DFT results

| crystal | space group | case | method | remark | result | observed |
|---|---|---|---|---|---|---|
| C₈HfNb₈ | P-31m, trigonal | wavelength: 633, thickness: 10 | PBEsol, from the optical spectrum | - | plasma frequency of the Drude term 2.70 eV | - |
| HfSn2SeS5 | P3m1 | - | an optimally tuned hybrid (PBE-based) | - | optimally tuned αSR 32.1 %; spread of the WF selected for tuning 2.69 Å² | - |
| CeGeO4 | I41/a | - | r²SCAN+rVV10 | - | calculated E_gap 1.95 eV | - |
| CsCuHfS₃ | Cmcm, orthorhombic | - | DFT-r2SCAN | - | volume 23.8 Å³/atom | - |
| Cs2NaBiBr6 | Fm-3m | - | DFT-r2SCAN | - | ion-clamped dielectric constant (r²SCAN) 3.35 | - |
| IrZn | C2/m, monoclinic | - | DFT-r2SCAN | - | net magnetic moment μ 0.00 Bohr magnetons per atom | - |
| Ti3RhB4 | Pmmm | - | DFT-r2SCAN | - | volume 10.1 Å³/atom | - |
| TeZn₃ | P4/mmm, tetragonal | - | r²SCAN+rVV10 | - | net magnetic moment μ 0.00 Bohr magnetons per atom | - |
| Al₃Re₂ | P-3m1, trigonal | non-spin-polarized | DFT-r2SCAN | - | calculated E_gap 0.00 eV | - |
| P₂Ru₂Th | P-3m1, trigonal | - | DFT-PBEsol | - | enthalpy of formation -0.95 eV per atom | - |
| Li6Pt7Al16 | R-3m | - | DFT-r2SCAN | - | solar absorptivity of a planar surface 40 %; localized surface plasmon resonance quality factor −ε1/ε2 at 633 nm 0.43; 633 nm reflectivity 55 %; light transmittance τv of a layer of thickness 10 nm under daylight illumination 40 %; polarised reflectance contrast ΔR at 633 nm 2 points; second-highest principal plasma energy divided by the highest 1 | - |
| CaY2CBr4 | P-3m1 | - | DFT-r2SCAN | - | enthalpy of formation -1.79 eV per atom | - |
| Br₂Pb | P-3, trigonal | - | DFT-r2SCAN | - | enthalpy of formation -1.05 eV per atom | Br2Pb (Pnma): formation enthalpy -278.7 kJ/mol (standard enthalpy quoted from a thermochemical table) |
| BiCs₂K | P6₃/mmc, hexagonal | temperature: 600 | self-consistent phonons (a learned potential corrected by r²SCAN+rVV10, on DFT's structure as the potential relaxed it when warm) | - | temperature above which the structure is dynamically stable by SCPH with a machine-learning potential corrected to r2SCAN 0.0 K; σ^A (600 K, SCPH, r2SCAN-corrected MLIP, no zero-point motion) 0.84 | - |
| Sc₂TcZn | Fm-3m, cubic | - | DFT-PBEsol | - | logarithmic average phonon frequency ω_log 16.4 meV; clean-limit London penetration depth 49 nm; coherence length ξ of the defect-free superconductor 454 nm; λep⟨(ħω)²⟩ 190 meV² | - |
| BaHSBr | P63mc | - | r²SCAN+rVV10 | - | volume 28.9 Å³/atom | - |
| Rb3MoO3F3 | R3 | - | DFT-r2SCAN | - | net magnetic moment μ 0.00 Bohr magnetons per atom | - |
| BiO₆RbTi₂ | R3m, rhombohedral | - | DFT-r2SCAN | without LO-TO splitting | highest optical phonon frequency at Γ 814 cm-1 | - |
| NOZr₃ | R3m, rhombohedral | - | the learned potential PET-MAD, at its own relaxed structure and not DFT's | - | equilibrium volume predicted by a machine-learned interatomic potential 14.72 Å³/atom; formation energy ΔEf with structures relaxed and evaluated by a machine-learned interatomic potential -1.845 eV per atom; ML-potential decomposition energy (negative if stable, all structures relaxed with the same potential) 177 meV/atom | - |
| BaIr₂P₂ | I4/mmm, tetragonal | compare: structure | DFT-PBEsol | - | volume V from the PBE functional revised for solids (PBEsol) 19.40 Å³/atom; formation energy calculated with the PBEsol functional -0.899 eV per atom | volume 19.58 Å³/atom (diffraction) |
| As₄ClCsO₆ | P6/mmm, hexagonal | - | r²SCAN+rVV10 | - | volume 18.8 Å³/atom | - |
| CsF₃H₂ | C2, monoclinic | - | r²SCAN, of the electrons alone, at long wavelengths | - | refractive index 1.367; birefringence 0.037 | - |
| NaO₃TeTl | P3₁, trigonal | - | r²SCAN+rVV10 | - | enthalpy of formation -1.27 eV per atom | - |
| In₂LiRu | Fm-3m, cubic | compare: mixture | RPBE against the same mixture | - | RPBE formation energy with respect to the mixture of competing phases 64 meV/atom | - |
| BiCu₂Pt | F-43m, cubic | - | DFT-PBEsol | - | net magnetic moment μ 0.00 Bohr magnetons per atom | - |
| HfS₃ | P2₁/m, monoclinic | - | HSE06+D3 | - | calculated E_gap 1.88 eV | optical gap 2.8 eV (ZrSe3 type, optical absorption) |
| Cd₃Na | Pm-3m, cubic | - | DFT-PBE | - | calculated density 6.24 g cm⁻³; energy above the convex hull of competing phases 34 meV/atom; cohesive energy 0.90 eV per atom; electronic DOS g(EF) 0.38 per eV per atom | - |
| Cs₂Se₃Ti | Cmcm, orthorhombic | - | r²SCAN+rVV10 | - | net magnetic moment μ 0.00 Bohr magnetons per atom | - |
| Ge2ICl3 | P21/m | - | an independent-particle absorption spectrum (r²SCAN+rVV10, shifted to HSE06's gap) | - | optical anisotropy Δn (589 nm) 0.380; refractive index at a wavelength of 589 nm 2.40; calculated absorption onset relative to the band gap 0.21 eV | - |
| O₃RaSb | Fm-3m, cubic | - | r²SCAN, of the electrons alone, at long wavelengths | - | refractive index 2.462; birefringence 0.000 | - |
| H₈La₃ | Immm, orthorhombic | - | r²SCAN+rVV10 | - | net transport spin polarization along the majority-spin direction 0.0 %; rms group velocity of electrons at the Fermi energy 4.31 10⁵ m/s; minimum directional plasma frequency 1.47 eV; resistivity–mean free path product 42.3 10⁻¹⁶ Ω m²; minimum ρλ over the transport axes 26.7 10⁻¹⁶ Ω m²; (ρλ)_max (worst axis) 87.1 10⁻¹⁶ Ω m² | - |
| CaO₂Tl₂ | R-3m, rhombohedral | - | r²SCAN+rVV10 | - | CBM effective mass 0.79 m₀ | - |